First-principles data

In experiments on undoped K2HN3C3O3 (Cmcm), the optical gap is 4.94 eV (UV absorption cut-off edge). With PBE0, we obtain for a neutral H self-interstitial (H_{i}) in K2HN3C3O3 (Cmcm, no. 63) (24-atom host supercell) a computed widest gap in the density of states around EF of 3.890 eV, a computed HOMO-LUMO gap of 2.675 eV, a net spin magnetisation per cell of 1 μ_B and a highest spin moment of any atom of 0.185 μ_B. With r²SCAN, we obtain for a Hg substitutional on Zn (Hg_{Zn}) in ZnAs2 (P43212, no. 96) (site fraction 1/16) a substitution energy of 0.91 eV.